As measured, YFeO3 (Pnma) has a volume of 11.19 Å³/atom (diffraction).
Task: estimate the DFT-LDA result for YFeO$_3$ (R$\bar{3}$c, No. 167) (remark: doubtful).
Answer: volume 9.8 Å³ per atom

Task: estimate the PET-OMat-S (machine-learned potential) result for Lu$_2$O$_2$Te (P$\bar{3}$m1, No. 164) (biaxial ε$_∥$ = -1%, (10$\bar{1}$0) plane).
Answer: volume 17.6 Å³ per atom

Task: estimate the GGA-PBEsol result for Ga$_2$B$_4$As$_3$Bi$_3$ (P3m1, No. 156).
Answer: volume 19.9 Å³ per atom

Task: estimate the MS-B86bl result for B$_3$PAsSb (P3m1, No. 156) (biaxial ε$_∥$ = -2.25%, (0001) plane).
Answer: volume 14.0 Å³ per atom

Task: estimate the DFT-LDA result for ordered Hf$_{0.5}$Ti$_{1.5}$C (Pm, No. 6).
Answer: volume 13.3 Å³ per atom

In the lab, unstrained PbSe (Fm-3m) shows a volume of 28.67 Å³/atom (298 K, diffraction).
Q: What does DFT-LDA give for clausthalite (PbSe) (biaxial ε$_∥$ = +2.4%, (110) plane)?
A: The volume is 28.4 Å³ per atom.

Task: estimate the DFT-LDA result for ZrTiAs (I4/mmm, No. 139).
Answer: volume 16.8 Å³ per atom

Task: estimate the rVV10 result for Al4Se4BrClI2 (P1).
Answer: volume 30.2 Å³ per atom

Q: What does AM05 give for Hf$_5$Cd (P4/mmm, No. 123)?
A: The volume is 21.2 Å³ per atom.

Task: estimate the PET-OMat-S (machine-learned potential) result for Rh$_3$AgGa$_2$ (P4/mmm, No. 123).
Answer: volume 14.7 Å³ per atom

Q: What does OFR2 give for ordered In$_{0.5}$Ga$_{0.5}$P (P3m1, No. 156) (P = 1 GPa)?
A: The volume is 22.4 Å³ per atom.

Task: estimate the vdW-DF3-opt1 result for TaNb$_2$Ru$_6$Pt$_3$ (C2/m, No. 12).
Answer: volume 14.7 Å³ per atom

Task: estimate the PET-OMat-S (machine-learned potential) result for CdHg3ZnS5 (R3m) (at 2 GPa).
Answer: volume 24.5 Å³ per atom

Q: What does r²SCAN give for La3YLu2Se3S3 (Cm)?
A: The volume is 24.0 Å³ per atom.

Q: What does r²SCAN give for ordered Si$_{0.75}$Ge$_{0.25}$O$_2$ (P1, No. 1)?
A: The volume is 15.3 Å³ per atom.

Q: What does AM05 give for Sc$_2$HfP$_2$ (Immm, No. 71)?
A: The volume is 19.9 Å³ per atom.

Task: estimate the r²SCAN result for ordered Mg$_{0.75}$Cd$_{0.25}$Te$_{0.25}$S$_{0.75}$ (R3m, No. 160) (uniaxial strain ∥ [11$\bar{2}$0]: +1%).
Answer: volume 25.8 Å³ per atom

Q: What does EAM (force field) give for Au$_2$Ag$_3$ (C2/m, No. 12)?
A: The volume is 16.8 Å³ per atom.

Task: estimate the HSE06+D3(BJ) result for Hf$_3$SSe$_4$Te (P3m1, No. 156) (uniaxial strain ∥ [11$\bar{2}$0]: -1%).
Answer: volume 23.8 Å³ per atom

Task: estimate the r²SCAN result for In3Ga2P3Sb2 (R3m).
Answer: volume 27.0 Å³ per atom

Task: estimate the MACE-MPA-0 (machine-learned potential) result for Mo7Cu (P4/mmm).
Answer: volume 15.4 Å³ per atom

Task: estimate the MACE-MPA-0 (machine-learned potential) result for Ti$_2$CuHg (P4/mmm, No. 123).
Answer: volume 16.5 Å³ per atom

Q: What does HSE give for ordered Sn$_{0.125}$Ge$_{0.75}$Si$_{0.125}$ (I$\bar{4}$, No. 82) (biaxial ε$_∥$ = +2%, (001) plane)?
A: The volume is 24.5 Å³ per atom.

Q: What does MACE-MPA-0 (machine-learned potential) give for Co$_9$Cu$_2$Pd (Immm, No. 71)?
A: The volume is 11.6 Å³ per atom.